[r2SCAN+D3(BJ)] BiNbO4 (bismuth niobate) (space group Cmc2_1, #36): average electronic part of the relative permittivity = 5.902, polarization-averaged long-wavelength refractive index = 2.429
[r²SCAN] SrHe2TiF6 (space group Fm-3m, #225) (remark: doubtful): average electron effective mass = 5.35 m_e
[LDA] α-tin, under biaxial strain of +1% in the (110) plane: atomic volume = 34.7 A^3/atom [measured: unstrained Sn (Fd-3m): volume 34.19 Å³/atom (diffraction)]
[PBEsol] YNbN2 (space group P6_3/mmc, #194): atomic volume = 11.9 A^3/atom
[r²SCAN] PbMgCd2Zn2Se6 (space group Cm, #8) (remark: doubtful: the cell and its end members may not have kept one structure): PbCd3Zn2Se6–PbMg3Zn2Se6 mixing energy (Cm endmembers as reference) = -2.002 meV per atom
[N12] K2GaH5 (space group P4/mmm): bulk elastic modulus = 22 GPa
[r2SCAN+D3(BJ)] RbCuO2 (space group Cmcm, #63): ΔHf = -1.14 eV per atom
[rev-vdW-DF2] Cs2Ca2SbBi (space group P4mm, #99): average electron effective mass = 0.18 m_e
[r2SCAN+D3(BJ)] BNbO4 (space group F-43m), +2% biaxial strain in the (001) plane: lowest zone-center optical phonon frequency (negative if imaginary) = 36.67 1/cm, average electronic part of the relative permittivity = 2.703, polarization-averaged long-wavelength refractive index = 1.644, refractive index difference ne − no = -0.034
[PET-OMAD-S (machine-learned potential)] CaLaNiCu (space group Amm2), -1.5% uniaxial strain along [001] (remark: doubtful: it relaxed to a cell whose proportions differ from the given one's by over 8%): atomic volume = 21.9 A^3/atom
[MACE-MPA-0 (machine-learned potential)] CaLa2SiO6 (space group R-3, #148) (remark: without LO-TO splitting): highest phonon wavenumber at q = 0 (without LO–TO splitting) = 677 1/cm
[rev-vdW-DF2] BaInN (space group P4/nmm): atomic volume = 24.6 A^3/atom
[r²SCAN] AgRhPbS4 (space group Imma, #74): average electron effective mass = 0.56 m_e
[HSE06] TiW2Ir (space group P42/mmc) (remark: doubtful: it includes the strain energy of another functional's geometry): ΔHf = -0.30 eV per atom
[r²SCAN] Pb5GeTe6 (space group C2/m, #12): calculated minimum direct energy gap = 0.956 eV
[HISS+SOC] LaYCN2O2 (space group P3m1) (remark: doubtful): directional harmonic mean hole mass ⟨1/mh*⟩⁻¹ = 5.849 m_e
[r²SCAN] AgCuCdGeSe2S2 (space group C2, #5): average electron effective mass = 0.09 m_e
[PBEsol] LaLuSe3 (space group Pnma, #62) (remark: without LO-TO splitting): highest phonon wavenumber at q = 0 (without LO–TO splitting) = 206 1/cm
[HSE06+D3(BJ)] NbSeS4 (space group C2/c): density of states within about 0.4 eV of the Fermi energy = 0.253 states/eV per atom
[r2SCAN+rVV10] FeB-type MnB (space group Pnma), +2% biaxial strain in the (100) plane: density of states within about 0.2 eV of the Fermi energy = 0.213 states/eV per atom, spin polarisation of the electronic states near the Fermi level = -18.71 %, max. atomic spin moment ms = 2.236 μB
[HSE06] LaRhP (space group I4_1md, #109), uniaxially strained by -2.4% along [110], zero transverse strain: lowest zone-center optical phonon frequency (negative if imaginary) = 89.93 1/cm
[HSE06+D3(BJ)] ZrW2S6 (space group C2/m, #12): density of states within about 0.2 eV of the Fermi energy = 0.212 states/eV per atom
[PET-OMat-S (machine-learned potential)] Ga2AsP (space group P-4m2, #115), 2:2 superlattice: atomic volume = 22.3 A^3/atom
[r²SCAN] KAgO2 (space group C2/m): ΔHf = -0.81 eV per atom
[HSE03+SOC] AgZn3 (space group I4/mmm, #139): calculated E_gap = 0.00 eV [measured: Ag0.25Zn0.75 (alloy, P63/mmc): band gap 0 eV (a metal, no gap)]
[LDA] Si (space group Ia-3), +1% biaxial strain in the (111) plane, other dimensions held: elastic strain energy = 2.363 meV per atom, ⟨σ∥⟩ (tension positive) = 2.129 GPa
[LDA] Li2Cd2PBi (space group R3m, #160): atomic volume = 21.6 A^3/atom
[PBEsol+SOC] ZnCu7 (space group Fm-3m, #225): density of states within about 0.2 eV of the Fermi energy = 0.312 states/eV per atom
[HSE06] La3Zn2Ge (space group Cmmm, #65): atomic volume = 26.9 A^3/atom
[M06-SX] Zn2AlGa3O8 (space group R-3m, #166): calculated minimum direct energy gap = 5.299 eV
[r2SCAN+SOC] La2Ir2GeSi (space group P4mm, #99): atomic volume = 22.2 A^3/atom
[CHGNet 0.3.0 (machine-learned potential)] CoPd3 (space group P4/mmm, #123), under biaxial strain of -1% in the (001) plane: atomic volume = 14.3 A^3/atom